{"formula": "V2Cr2Al5", "sg": "Immm, #71", "xc": "DFT (PBEsol)", "density ρ [g/cm3]": 4.567, "mean NN distance [Å]": 2.582, "unit-cell edge length a [Å]": 3.691, "unit-cell parameter b [Å]": 8.114, "unit cell dimension c [Å]": 8.275, "mean interatomic distance between vanadium and its 12 nearest neighbouring atoms [Å]": 2.685}
{"formula": "SrCaMnSe3", "sg": "Cmcm, #63", "case": "P_Se center (6-fold site), site fraction 1/18", "xc": "DFT (r2SCAN)", "remark": "not the ground state", "substitution energy E_sub [eV]": 2.06}
{"formula": "CrGa2Sb2", "sg": "Ibam, #72", "xc": "TASK", "electronic density of states near the Fermi level (within about 0.2 eV) [states/eV per atom]": 0.280, "spin polarisation of the electronic states near the Fermi level [%]": 8.78, "highest spin moment of any atom [Bohr magnetons]": 3.396, "experiment": "CrGa2Sb2 (orthorhombic Iba2): ordered moment = 1.5 μB (ceramic, for Cr, SQUID magnetometry)"}
{"formula": "AuAgCu2", "sg": "P4/mmm, #123", "case": "neutral V_Au center, simulation box of 32 atoms", "xc": "TM", "electronic density of states near the Fermi level (within about 0.4 eV) [states/eV per atom]": 0.294}